DFT results

Calculations on magnesium aluminate (space group No. 63) with r2SCAN meta-GGA (remark: doubtful) yield a harmonic average of the effective mass of holes over crystal directions of 1.206 mₑ.
With r2SCAN+D3(BJ), we obtain for Sn3S2Se4 (space group No. 164) (P-3m1 ordering, 33% unlike pairs) an E_form of -0.5 eV per atom.
With r2SCAN meta-GGA, we obtain for HfK2Cs2Se4 (space group No. 21) (remark: doubtful) a harmonic average of the effective mass of holes over crystal directions of 5.250 mₑ.
Calculations on In5Sn2 (space group C2/m) with DFT-LDA (remark: doubtful) yield an average DOS within approximately ±0.2 eV of the Fermi level of 0.450 states/eV per atom.
With DFT (PBEsol), we obtain for GaSe (space group P63/mmc) a calculated bandgap energy of 0.0 eV. In the lab, GaSe (2H) shows a band gap of 2.1 eV (indirect).
With r2SCAN+D3(BJ), we obtain for Au2ClF3 (space group No. 5) (applied [001]–[010] shear of +1.8%) (remark: doubtful: the gap is so narrow that the bands may be crossed or inverted) a calculated bandgap energy of 0.1 eV.
Calculations on TiCdRb2O4 (space group No. 82) with MACE-MPA-0 (machine-learned potential) yield a volume per atom of 20 Å³ per atom.
With DFT (PBE), we obtain for AlZn3Ni4Y16 (space group No. 160) a largest atomic spin magnetic moment of 0.000 μ_B.
Calculations on CdTeMoO6 (space group No. 113) (uniaxial [110] strain of +3%, laterally clamped) with r2SCAN+rVV10 yield a nearest-neighbor distance averaged over all atoms of 1.864 angstrom, a shortest Mo nearest-neighbour distance of 1.712 angstrom and a longest Mo bond length in the first coordination shell of 1.883 angstrom.
With SCAN, we obtain for Co2Nb2SiGe (space group No. 115) (uniaxial strain ε = -1.2% along [001]) a calculated lowest direct band-gap energy E_dir of 1.543 eV.
With vdW-DF3-opt1, we obtain for In7NAs3Sb3 (space group No. 160) an average DOS within approximately ±0.4 eV of the Fermi level of 0.131 states/eV per atom.
Calculations on C2H12F6N6Ti (space group No. 12) (2 GPa) with PET-OMat-S+D3(BJ) (machine-learned potential) (remark: without LO-TO splitting) yield a highest optical phonon frequency at Γ of 3488 cm⁻¹.
With r2SCAN+D3(BJ), we obtain for VB2F8 (space group No. 12) a magnetic moment per atom of 0.3 μB/atom.
Calculations on SnV2 (space group No. 139) (+3% biaxial strain parallel to (001)) with r2SCAN meta-GGA yield a lattice constant a of 3.355 angstrom, a unit-cell parameter c of 8.623 angstrom, a ρ of 7.547 g/cm3, a nearest-neighbor distance averaged over all atoms of 2.691 angstrom, a shortest Sn nearest-neighbour distance of 2.756 angstrom and a longest Sn bond length in the first coordination shell of 2.837 angstrom.
Calculations on AlB4N5 (space group No. 82) (uniaxial strain ε = -1.5% along [001]) with DFT (PBEsol) yield a volume per atom of 7 Å³ per atom.
With r2SCAN meta-GGA, we obtain for PtRh3Y4 (space group No. 123) (+1% biaxial strain parallel to (110)) (remark: doubtful) a strain-induced change in total energy of 1.634 meV per atom.
Calculations on YScCTe (space group P63mc) (on the lattice of YScCSe) with DFT (PBEsol) yield an average DOS within approximately ±0.2 eV of the Fermi level of 0.213 states/eV per atom, a Hill shear modulus of 78.73 GPa, a Hill Young's modulus E_H of 200.9 GPa, a second-order elastic constant C11 of 218.6 GPa, a second-order elastic constant C12 of 92.10 GPa and a second-order elastic constant C13 of 120.4 GPa.
With rev-vdW-DF2, we obtain for PtHf3S2Se6 (space group No. 10) (uniaxial strain ε = +0.5% along [010]) a volume per atom of 23 Å³ per atom.
With SOGGA11, we obtain for CSe2 (space group P63/mmc) (remark: doubtful: it includes the strain energy of another functional's geometry) an E_form of 1.7 eV per atom.
With r2SCAN+rVV10, we obtain for AlGa4AsN6 (space group No. 146) a volume per atom of 12 Å³ per atom.
With GLLB-SC, we obtain for CuNCO (space group No. 63) (8 GPa) a harmonic average of the effective mass of holes over crystal directions of 1.235 mₑ.
Calculations on lithium aluminum disulfide (space group No. 166) with WC yield an electron effective mass of 0.50 mₑ.
With r2SCAN+D4, we obtain for Fr2AsOF5 (space group No. 107) (uniaxial strain ε = -0.8% along [110]) (remark: doubtful) a harmonic average of the effective mass of holes over crystal directions of 2.629 mₑ.
With HSE06 hybrid DFT, we obtain for CrCoLi2O4 (space group No. 12) (uniaxial strain ε = +0.5% along [001]) a largest atomic spin magnetic moment of 2.819 μ_B.
Calculations on TiSrN2O8 (space group No. 15) with DFT (PBEsol) yield a harmonic average of the effective mass of holes over crystal directions of 1.522 mₑ.
With r2SCAN meta-GGA, we obtain for VNb2TaO10 (space group No. 8) (4 GPa) (remark: doubtful) an electron effective mass of 0.68 mₑ.
With r2SCAN+SOC, we obtain for Mo5NbTa2 (space group No. 139) an average DOS within approximately ±0.2 eV of the Fermi level of 0.507 states/eV per atom.
Calculations on VHf2S4Se2 (space group No. 8) with r2SCAN+D3(BJ) (remark: doubtful: it includes the strain energy of another functional's geometry) yield an E_form of -1.5 eV per atom.
With r2SCAN meta-GGA, we obtain for 51R-silicon carbide (space group No. 160) an E_form of -0.4 eV per atom. In the lab, SiC (F-43m) shows a formation enthalpy of -73.1 kJ/mol (give or take 0.033, at 298 K).
With rVV10, we obtain for Si2Te (space group No. 63) a volume per atom of 26 Å³ per atom.
Calculations on CuCo (space group No. 221) with DFT-LDA yield a magnetic moment per atom of 0.7 μB/atom.
With DFT-LDA, we obtain for ScSeTe (space group No. 2) a Hill shear modulus of 25.95 GPa, a Hill Young's modulus E_H of 66.93 GPa, a Hill-averaged Poisson ratio of 0.290, a polycrystalline longitudinal sound velocity of 3.951 km s⁻¹, a S-wave velocity of the polycrystalline material of 2.150 km s⁻¹ and a θ_D from elastic constants of 244.9 K.